Simulation summary

With a collision-limit estimate on ωB97M-V//PBE0-D3(BJ) with Lindemann falloff, we obtain for the gas-phase reaction Al(N(CH3)2)Cl2 → Al(CH3NCH2)Cl2 + H (remark: not checked against measurements) a log10 of the upper limit to the rate constant in s⁻¹ at 300 °C in 100 Pa of N₂ of -16.9.
Calculations on the silicon-vacancy pair (Si_Zr–Vac_Zr) in baddeleyite (zirconia) (most stable configuration on the diffusion path) with PBEsol (remark: a rival form or path lies close; not checked against measurements) yield an algebraically smallest eigenvalue of Pij, the elastic dipole tensor, in the -4 charge state with EF at the valence-band edge (positive if the crystal expands) of 5.1 eV, an intermediate principal value of the force dipole tensor (elastic dipole, positive for dilation of the crystal) in the -4 charge state, EF at the valence band top of 8.3 eV and a highest principal component of the elastic dipole tensor, P_max (charge state -4, Fermi level at the valence band maximum, positive for expansion of the host) of 23.5 eV.
With transition-state theory on HSE06-D3(BJ)//r²SCAN+rVV10, we obtain for the reaction N-H* + BCl3 → N-BCl2* + HCl on a-Si₂N₂O (NH₂: 1.7 nm⁻², OH: 3.4 nm⁻², NH: 3.4 nm⁻²) (10 Pa gas pressure, 1.18 nm² cell) (remark: r2SCAN+rVV10 missed its lab check on sticking probabilities; includes a surface proton's move; its edge-sharing tetrahedra may be unusually reactive; one patch of a glass that a learned potential made; the slab has a lower form; with estimated vibrations) an Arrhenius activation energy of the reaction from the adsorbed state at 250 °C of 0.69 eV and a base-10 logarithm of the unimolecular rate constant from the adsorbed state in s⁻¹ at 250 °C of 6.6.
With r2SCAN, we obtain for substitutional Mn on the Al site at the Σ5 (210)[001] symmetric tilt grain boundary in L1₂-ordered Al₃Sc (most compressed Al substitutional site, solute coverage 1/1.12 nm⁻²) (remark: not checked against measurements) an E_seg vs. substitutional solute in bulk Al₃Sc (E_seg < 0: segregation favored) of -0.20 eV.
With ωB97M-V//r²SCAN+rVV10, we obtain for HF adsorbed on the bare (111) surface of Si in a (2×2) adatom plus rest-atom reconstruction (non-dissociative adsorption, θ = 0.65 nm⁻²) (remark: the same calculation in r2SCAN+rVV10 missed its lab check; at best metastable, as a reacted form is lower in r2SCAN+rVV10) an E_ads (negative for stable adsorption) of -0.37 eV.
Calculations on the aqueous cleavage of the Ge-H bond of GeH(GeH3)2-H (a cluster model of germanium) by HO2⁻ (keeping its O-O bond) (extra explicit H2O: 3, etchant: 1 mol/L, pathway: direct, no adduct) with ωB97M-V/SMD//B3LYP-D4 (remark: this method missed its lab check) yield a Gibbs free energy of the reactant complex relative to the separated reactants at 25 °C of 16.0 kJ mol⁻¹, an activation free energy ΔG‡ for Ge–H scission with Ge–O bond formation and H transfer at 25 °C (referenced to infinitely separated reactants) of 132.5 kJ mol⁻¹ and a relative free energy of the product complex (PC) at 25 °C, with the sum of the isolated reactants set to zero of 20.3 kJ mol⁻¹.
With binary-encounter-Bethe (BEB) theory on Hartree-Fock orbitals with an ωB97M-V threshold, we obtain for gaseous Mo(iPrCp) (name: (isopropylcyclopentadienyl)molybdenum) (remark: not checked against measurements; Hartree-Fock's electronic state may differ from DFT's) a total electron-impact ionization cross section at 50 eV of 23.1 Å², a total electron-impact ionization cross section at 70 eV of 24.1 Å², a total electron-impact ionization cross section at 100 eV of 23.3 Å², a total electron-impact ionization cross section at 200 eV of 18.3 Å², a total electron-impact ionization cross section at 500 eV of 10.7 Å² and a total electron-impact ionization cross section at 1000 eV of 6.46 Å².
With r²SCAN with semicore states, we obtain for an In atom (bonded to 5 O at 2.07 to 2.22 Å) in amorphous InGaZnO₄ with a low mass density of 4.75 g cm⁻³ (defect-free quenched configuration #4) (remark: such values missed their lab check, which had only other elements; a learned potential made the glass) a ¹¹⁵In C_Q of 239 MHz.
Calculations on the reaction Cu(hfac)(vtms)(g) + 3/2 [AlI3]2(g) + 7/2 H2(g) → CuAl2(s) + Al(hfac)I2(g) + vtms(g) + 7 HI(g) (hfac: hexafluoroacetylacetonate, vtms: vinyltrimethylsilane, SiC5H12) with RPBE//rev-vdW-DF2 (remark: this method missed its lab check, putting depositions too far uphill) yield a reaction energy without zero-point or thermal corrections of 5.05 eV, a reaction free energy at 200 °C with each gas at 1 bar of 2.57 eV, a reaction free energy at 300 °C with each gas at 1 bar of 2.10 eV and a reaction free energy at 400 °C with each gas at 1 bar of 1.65 eV.
With r²SCAN+SOC + Boltzmann transport with a constant mean free path, we obtain for hexagonal SrAlSi [P6̄m2] (at the r2SCAN equilibrium geometry) (remark: the same calculation in r2SCAN missed its lab check; the mean Hall coefficient's sign depends on the scattering that is assumed) an ordinary RH at 295 K (H ∥ a, low-field limit, negative if electron-like) of 0.511 ×10⁻¹⁰ m³/C, a 295 K low-field ordinary Hall coefficient (B along c, electrons negative, holes positive) of -2.67 ×10⁻¹⁰ m³/C and a directionally averaged low-field Hall coefficient R0 at T = 295 K of -0.551 ×10⁻¹⁰ m³/C.
Calculations on a Si atom (in C6H15O3Si; bonded to 3 O, and to 2 O of the surface) of the adsorbed product of the step O-H* + Si(OEt)4 → O-Si(OEt)3* + EtOH on hydroxylated m-HfO₂(1̄11) slab with 2.3 singly coordinated and 2.3 bridge-bonded OH groups per nm² of surface (areal coverage of 0.76 per square nanometer) with PBEsol ΔSCF on r²SCAN+rVV10 geometries (remark: its lab check passed, but had no case like this; the product may have lower forms) yield a Si 2p3/2 core-level binding energy (CLBE, from the surface's pre-adsorption vacuum level, aligned to one measured peak) of 106.94 eV.
Calculations on initially clean RuAl(110) after adsorption of 16.0 Br atoms per nm² (1.00 nm² slab cell) with r²SCAN+rVV10 (remark: a rebuilt layer, which a real surface needn't reach; from a provisional projection; r2SCAN+rVV10's magnetism here may be an artefact) yield an average ICOHP of the Br-Al bonds for added Br coordinated to 1 Al of -6.46 eV and an ICOBI bond index of the Br–Al bonds, averaged over added Br with Al coordination number 1 of 0.91.
Calculations on a free-standing (110) film of 4 cation layers cut from rutile (P42/mnm) SnO2 (bare) with r²SCAN+rVV10 (remark: not checked against measurements) yield a surface energy σ (mean of both faces) of 1.52 J/m², an excess energy over the rutile-type (P42/mnm) bulk crystal of 508.3 meV per cation and an abs(E_vac(top face) − E_vac(bottom face)) of 0.00 eV.
With PBE0-D3(BJ)//ωB97X-D3(BJ), we obtain for gaseous IrCl(CO) (name: carbonylchloroiridium) (remark: not checked against measurements) a vertical ionization energy of 9.69 eV, an adiabatic ionisation energy of 9.22 eV, a vertical electron affinity (VEA) of 3.00 eV, an EA_ad of 3.15 eV and a vertical detachment energy of the anion of 3.27 eV.
Calculations on magnesium substituting for beryllium in wurtzite beryllium oxide [P6₃mc] (neutral defects, 1 × 10²⁰ cm⁻³, 300 K, RTA) with PBEsol (partly with r²SCAN force constants) + T-matrix and Boltzmann transport (remark: the same calculation in r2SCAN missed its lab check) yield a frequency at which the cumulative κL reaches 50% of its total of 9.8 THz and a MFP below which phonons contribute 50% of the lattice thermal conductivity of 55 nm.
With PBE0-D3(BJ)//ωB97X-D3(BJ), we obtain for the TaOI + O⁺ + 2e⁻ channel in the electron ionization of gas-phase TaO₂I (remark: not checked against measurements; a ground state's spin is unsure) a thermodynamic threshold energy at 0 K of 20.65 eV.
Calculations on gaseous BMe(NH3) (name: ammine(methyl)boron) with ωB97M-V//ωB97X-D3(BJ) yield a spin multiplicity of the ground state of 1.
Calculations on the reaction CH2CO* → CHCO* + H* on Mo(110) with harmonic transition-state theory on r²SCAN+rVV10//rev-vdW-DF2 (remark: the same calculation in rev-vdW-DF2 missed its lab check on barriers) yield a log10 of the forward rate constant in s⁻¹ at 200 °C of 8.5, a log10 of the forward rate constant in s⁻¹ at 300 °C of 9.3, a log10 of the forward rate constant in s⁻¹ at 400 °C of 9.9, a log10 of the site-normalized backward rate constant in s⁻¹ at unit coverages, 300 °C of 2.4 and a base-10 logarithm of the reactive sticking coefficient at 300 °C of 0.0.
Calculations on an In atom (bonded to 5 O at 2.05 to 2.30 Å) in amorphous In₂O₃ (defect-free quenched configuration #2) with LAK on r²SCAN geometries (remark: such values missed their lab check, which had only other elements; a learned potential made the glass) yield a ¹¹⁵In C_Q of -117 MHz.
With scalar-relativistic LDA, we obtain for a pair of neutral Tc and Cd atoms in vacuum (lowest electronic state found, relative to the separated-atom limit) (remark: not checked against measurements) a pair interaction energy at an interatomic distance of 0.8 Å of 571.5 eV, a pair interaction energy at an interatomic distance of 0.9 Å of 344.2 eV, a pair interaction energy at an interatomic distance of 1 Å of 215.3 eV, a pair interaction energy at an interatomic distance of 1.1 Å of 138.7 eV, a pair interaction energy at an interatomic distance of 1.2 Å of 90.97 eV and a pair interaction energy at an interatomic distance of 1.3 Å of 60.10 eV.
With rev-vdW-DF2, we obtain for the band of the torsion of OH bonded to Si (one mode per cell) at the reacting site before the step O-H* + O-Hf(NEtMe)3* → (O)2Hf(NEtMe)2* + HNEtMe (earlier: Hf(NEtMe)4 binds at O-H and loses NEtMe as HNEtMe) on a-SiO₂ surface at a coverage of 4.1 OH/nm² (1.5 nm² per periodic cell) (remark: such values missed their lab check in r2SCAN+rVV10; one small patch, and a learned potential made the glass) a harm. freq. of 826 cm-1.
Calculations on the reaction ZnI* + F* + SiI4(g) → ZnI2* + SiFI3(g) at a top Zn atom (originally bonded to 5 F) on ZnF₂ surface with (110) orientation (1.65 nm² slab cell) with HSE06-D3(BJ)//r²SCAN+rVV10 (remark: not checked against measurements; a state may be metastable) yield a ΔE of ligand uptake of -0.70 eV.
Calculations on the reaction Ru(tmm)(CO)3 → Ru(tmm)(CO)2* + CO (Ru(tmm)(CO)3 = tricarbonyl(trimethylenemethane)ruthenium) at a full inhibitor layer of trimethoxy(propyl)silane (bound by Si(nPr)(OMe)3 + H* → SiC5H13O2* + CH4O; 2.0 per nm²) on amorphous TiO₂ with 4.1×10¹⁴ OH/cm² (10 Pa gas pressure, 1.46 nm² cell) with transition-state theory on ωB97M-V//r²SCAN+rVV10 (remark: not checked against measurements; its electronic state is in doubt; one patch of a glass that a learned potential made; with estimated vibrations) yield a base-10 logarithm of the per-site net rate in s⁻¹ at 150 °C, assuming no competing reactions of -13.6, a base-10 logarithm of the per-site net rate in s⁻¹ at 250 °C, assuming no competing reactions of -11.2 and a base-10 logarithm of the per-site net rate in s⁻¹ at 350 °C, assuming no competing reactions of -9.5.
Calculations on Al(N(CH3)2)(acac) adsorbed on Al/Ni-terminated NiAl(110) (acac: acetylacetonate) with r²SCAN+rVV10//rev-vdW-DF2 (remark: the same calculation in rev-vdW-DF2 missed its lab check) yield a formation energy referenced to solid Al and gas-phase CH₄, H₂O, NH₃ and H₂ of 3.77 eV.
With PBE0-D3(BJ)//ωB97X-D3(BJ), we obtain for an intermediate minimum on the potential energy surface for the gas-phase ligand exchange TaBr₅ + Al(CH₃)₃ → Ta(CH₃)Br₄ + Al(CH₃)₂Br (singlet, both breaking and forming bonds present) (remark: not checked against measurements) an enthalpy relative to the separated reactants at 298 K of -77.7 kJ mol⁻¹.
With PW6B95-D3(BJ)//ωB97X-D3(BJ), we obtain for the intermediate complex on the reactant side of the transition state for the gas-phase insertion SiH₃CH₃ + SiH₂ → CH₃SiH₂SiH₃ (spin-zero state) (remark: not checked against measurements) an enthalpy relative to the separated reactants at 298 K of -63.7 kJ mol⁻¹.
With dielectric-dependent range-separated hybrid r²SCAN, we obtain for substitutional Mn on the W site in freestanding 2H-WSe₂ monolayer (remark: such values missed their lab check) a (-1/-2) double acceptor level above the valence band of 2.60 eV, a (-1/-2) double acceptor level below the conduction band of -0.02 eV and an ε(-1/-2) vs. vacuum of -3.17 eV.
With r²SCAN+rVV10, we obtain for an inhibitor layer of diethyl sulfide (bound by Et2S → C2H5S* + C2H5*) on bare W(110) surface (1.48 nm² supercell, coverage of 0.7 molecules/nm²) a vacuum level relative to the Fermi level, E_vac − EF of 3.92 eV.
Calculations on a vacuum-separated Hf₀.₅Zr₀.₅O₂ (101) slab containing 5 cation planes and constructed from the tetragonal structure (space group P42/nmc) ((hkl) in the 3.6 × 3.6 × 5.2 Å cell setting, Hf/Zr ordered in alternate planes, in-plane εxx = εyy = -3%, no adsorbates) with r²SCAN+rVV10 (remark: not checked against measurements) yield an interlayer spacing between cation layers 1 and 2 (numbered from the positively polarized surface) of 3.059 angstrom, an interlayer spacing between cation layers 2 and 3 (numbered from the positively polarized surface) of 3.080 angstrom, an interlayer spacing between cation layers 3 and 4 (numbered from the positively polarized surface) of 3.072 angstrom and an interlayer spacing between cation layers 4 and 5 (numbered from the positively polarized surface) of 3.008 angstrom.
Calculations on Ge–O bond cleavage in GeH₃-OH by F⁻ in aqueous solution (3 additional explicit H₂O, etchant at 1 mol L⁻¹, associative reaction path) with ωB97M-V/SMD//B3LYP-D4 (remark: this method missed its lab check; no saddle was found, so a constrained structure stands in for it) yield a ΔE‡_el (separated reactants → TS1, Ge-F bond formation) of -11.1 kJ mol⁻¹ and a relative electronic energy of transition state 2 (Ge-O scission and H transfer, separated reactants as zero) of 37.1 kJ mol⁻¹.
With DD-RSH-CAM, we obtain for germanium substituting for selenium in α-arsenic triselenide (site 4e (2 × As, mean bond length 2.43 Å)) a dNN(Ge–As) at q = -2 of 2.49 angstrom and an off-centre displacement of the Ge atom at charge -2 of 0.63 angstrom.
Measurements on ScNi2Ga (Fm-3m) find a = 6.025 Å. With PBEsol, we obtain for L21 ScNi₂Ga a length of lattice vector a of 5.959 angstrom.